Calculated properties

Na$_2$IrO$_3$ (C2/m, monoclinic), +1.5% strain applied along the [100] axis
functional: GGA-PBE
longest distance from Ir to its first shell of neighbours: 2.073 Å
mean transverse strain: -0.445 %

SnSSe, isolated sheet, uniaxial strain of +2.4% parallel to the shortest primitive vector, no Poisson relaxation
functional: r²SCAN
remark: doubtful
ionization energy: 6.76 eV

CaF2-type PtAl$_2$
functional: MS2
formation energy: -0.86 eV/atom
lab value: formation enthalpy = -252 kJ/mol, or -0.8706 eV/atom (quoted from the de Boer and Pretorius compilations)

FePt$_6$Si (P4/mmm, tetragonal)
functional: MACE-MPA-0 (machine-learned potential)
bulk modulus: 243 GPa

monoclinic HfO2 (P21/c)
functional: HSE03
computed smallest direct gap: 5.492 eV
lab value: smallest direct gap = 5.61 eV (monoclinic, powder, 300 K, diffuse reflectance)

cubic perovskite RbZnF$_3$, under biaxial strain of +0.5% in the (111) plane
functional: GGA-PBE
lattice constant a: 4.197 Å
density: 4.670 g/cm³
mean distance to the nearest neighbour: 2.270 Å
shortest distance from Rb to its first shell of neighbours: 2.959 Å
longest distance from Rb to its first shell of neighbours: 2.976 Å
strain normal to the (111) plane: -0.372 %
lab value: unstrained RbZnF3 (cubic perovskite, Pm-3m): a = 4.11 Å (low-temperature phase)

delta2-MoN
functional: optB88-vdW
formation energy: -0.36 eV/atom
lab value: MoN (phase not stated): formation enthalpy = -70 kJ/mol, or -0.363 eV/atom

Co$_6$HfZr$_2$Si$_6$ (C2/m, monoclinic), +1.5% strain applied along the [100] axis
functional: MS2
volume: 13.3 Å³/atom

GaAl$_3$O$_6$ (R-3, rhombohedral)
functional: PBE+D3
remark: doubtful: it includes the strain energy of another functional's geometry
formation energy: -2.77 eV/atom

Mo$_3$CrN$_4$ (P-6m2, hexagonal)
functional: GGA-PBE
density of states within about 0.2 eV of the Fermi level: 0.550 states/eV per atom

SiGe (Pmma, orthorhombic), -2.4% strain applied along the [001] axis
functional: GGA-PBEsol
longest distance from Ge to its first shell of neighbours: 2.434 Å
mean transverse strain: 0.707 %

Al$_4$PSb$_3$ (Pmm2, orthorhombic)
functional: MACE-MPA-0+D3(BJ) (machine-learned potential)
lowest optical phonon at the zone centre (negative if imaginary): 62.32 cm⁻¹

Ho2Fe17C3 (R-3m)
functional: GGA-PBE
lattice constant a: 8.593 Å
lattice constant c: 12.49 Å

HfZrTaN$_3$ (P2$_1$/m, monoclinic)
functional: GGA-PBE
density: 11.86 g/cm³
mean distance to the nearest neighbour: 2.225 Å
lattice constant a: 5.550 Å
lattice constant b: 3.179 Å
lattice constant c: 7.819 Å
β of the conventional cell: 90.27 °

ZrVTe$_8$ (P422, tetragonal), +1% strain applied along the [110] axis
functional: PET-OMat-S (machine-learned potential)
volume: 31.1 Å³/atom

CsY2CAs (P4mm), -1% biaxial strain in the (001) plane
functional: WC
computed smallest direct gap: 0.326 eV

IrCuAl$_6$ (P-6m2, hexagonal)
functional: optB88-vdW
remark: without LO-TO splitting
highest zone-center phonon frequency: 379 cm-1

ScInGa$_2$O$_6$ (R3, rhombohedral), under biaxial strain of -0.75% in the (0001) plane
functional: GGA-PBEsol
remark: doubtful
hole mass (harmonic mean over directions): 1.883 m_e

PbHfO$_3$ (Pm-3m, cubic), using the PbRuO$_3$ cell parameters
functional: HSEsol
computed band gap: 3.35 eV
lab value: unstrained PbHfO3 (perovskite, Pbam): band gap = 3.4 eV (optical measurement)

SrPbTi$_2$O$_6$ (P4/mmm, tetragonal)
functional: GGA-PBE
volume: 12.4 Å³/atom

4H-SnS2 (P63mc)
functional: optB88-vdW
elastic constant C33: 35.56 GPa
elastic constant C44: 11.92 GPa

Si$_2$GeSn (P3m1, trigonal), +1% strain applied along the [0001] axis
functional: MACE-MPA-0 (machine-learned potential)
energy relative to the unstrained cell: 0.850 meV/atom
uniaxial stress, positive in tension: 1.099 GPa

VMoS$_5$ (I4mm, tetragonal)
functional: GGA-PBE
lattice constant a: 6.242 Å
lattice constant c: 10.94 Å
density: 2.393 g/cm³
mean distance to the nearest neighbour: 2.214 Å
shortest distance from S to its first shell of neighbours: 2.151 Å
longest distance from S to its first shell of neighbours: 2.304 Å

Ta$_2$NbAsO$_{10}$ (Pm, monoclinic), pressure: 20 GPa
functional: GGA-PBE
computed smallest direct gap: 1.118 eV